Measurements on TaNO (C2/m) find a band gap of 2.03 eV (powder, optical).
Task: estimate the HSE06@PBE result for TaNO in C2/m.
Answer: calculated bandgap energy 3.61 eV

Experiment gives WSSe (P3m1) an optical gap of 1.9 eV (film, 1 layer, 0 K, photoluminescence).
Task: estimate the HSE06@PBE result for WSSe in P3m1.
Answer: calculated bandgap energy 1.03 eV

Measurements on unstrained Si3N4 (amorphous) find a band gap of 5.0 eV (298 K).
Q: What does HSE06@PBE give for beta-Si3N4 (sheared by +0.75% between the [11-20] and [1-100] axes)?
A: The calculated bandgap energy is 5.71 eV.

Task: estimate the HSE06 result for Nb6AsP5 in C2 (+3% strain along the [100] axis, no transverse cell relaxation).
Answer: calculated bandgap energy 0.00 eV

Q: What does r2SCAN give for NaV2O4 in Fd-3m?
A: The calculated bandgap energy is 0.00 eV.

Task: estimate the rev-vdW-DF2 result for SnCdO2 in Cmc21.
Answer: calculated bandgap energy 0.30 eV

Q: What does HSEsol give for Tl4HfSnF12 in P-3m1?
A: The calculated bandgap energy is 5.33 eV.

Q: What does WC give for CoMgCr4O8 in F-43m (remark: not the ground state)?
A: The calculated bandgap energy is 0.00 eV.

Task: estimate the PBE0 result for K2BiSbS4 in C2/m.
Answer: calculated bandgap energy 2.36 eV

Experiment gives BaTiO3 (Pm-3m) a band gap of 3.41 eV (thermal gap from high-temperature equilibrium conductivity (above 600 C), conductivity minimum vs PO2).
Task: estimate the PBE result for cubic BaTiO3 in Pm-3m.
Answer: calculated bandgap energy 1.70 eV

Task: estimate the PBE+D3(BJ) result for ZrMo2O8 in P-3m1 ((0001)-plane biaxial strain: +0.75%).
Answer: calculated bandgap energy 3.13 eV

Task: estimate the GLLB-SC result for BaAl2SnO6 in R32 (under 4 GPa).
Answer: calculated bandgap energy 1.67 eV

Q: What does HSE06@PBE give for MgZn3S2Se2 in P3m1 (under 4 GPa)?
A: The calculated bandgap energy is 3.10 eV.

Task: estimate the r2SCAN result for WMo2Si6 in C222 (+3% biaxial strain in (010), no Poisson relaxation) (remark: doubtful: the gap is so narrow that the bands may be crossed or inverted).
Answer: calculated bandgap energy 0.11 eV

Q: What does PBEsol give for Ni3S4 in Fd-3m ((001)-plane biaxial strain: -0.8%)?
A: The calculated bandgap energy is 0.00 eV.

In the lab, unstrained Cs3Sb (DO3, Fm-3m) shows a band gap of 1.6 eV.
Task: estimate the HSE06@PBE result for cubic Cs3Sb in Fm-3m (+1.2% uniaxial strain along [110]).
Answer: calculated bandgap energy 1.49 eV

Q: What does PBE give for GeTiO3 in Amm2 (under 4 GPa)?
A: The calculated bandgap energy is 1.94 eV.

Q: What does r²SCAN0 give for Rb2SnI6 in Fm-3m?
A: The calculated bandgap energy is 1.68 eV.

Task: estimate the PBE result for Zn3S2Se in P3m1 ((0001)-plane biaxial strain: +3%).
Answer: calculated bandgap energy 1.26 eV

Task: estimate the HSE03 result for Cu2InGaO4 in P-3m1 (+0.8% biaxial strain in the (10-10) plane).
Answer: calculated bandgap energy 1.38 eV

Task: estimate the LDA result for Pb2SnTiO6 in Pmm2.
Answer: calculated bandgap energy 2.30 eV

Q: What does PBE give for RhCo2 in P-3m1 (+2% biaxial strain in the (0001) plane)?
A: The calculated bandgap energy is 0.00 eV.

Task: estimate the PBE result for Nb6PtAu in Pm-3.
Answer: calculated bandgap energy 0.00 eV

Q: What does HSE06@PBE give for SnGeSe2 in Pmc21?
A: The calculated bandgap energy is 1.15 eV.

Task: estimate the PBE0@PBE result for Cd3SeTe2 in P3m1 (+0.5% uniaxial deformation along [1-100]).
Answer: calculated bandgap energy 1.59 eV

Q: What does mBJ give for TaNbS5 in Cm?
A: The calculated bandgap energy is 0.84 eV.

Task: estimate the LDA result for WReTe4 in P-6m2.
Answer: calculated bandgap energy 0.00 eV

As measured, unstrained CaIrO3 (post-perovskite, Cmcm) has a band gap of 0.34 eV (resistivity).
Q: What does PW91 give for CaIrO3 in Cmcm ((001)-plane biaxial strain: +1.6%)?
A: The calculated bandgap energy is 0.00 eV.

Q: What does PBE give for orthorhombic Ti3Sn?
A: The calculated bandgap energy is 0.00 eV.

Q: What does revPBE give for CoNiSi4 in C2/m?
A: The calculated bandgap energy is 0.00 eV.

Q: What does LDA (VWN) give for PbRuO3 in Pm-3m?
A: The calculated bandgap energy is 0.00 eV.

Q: What does LDA give for GeSc2TeS3 in Imm2 ((001)-plane biaxial strain: +3.6%)?
A: The calculated bandgap energy is 0.00 eV.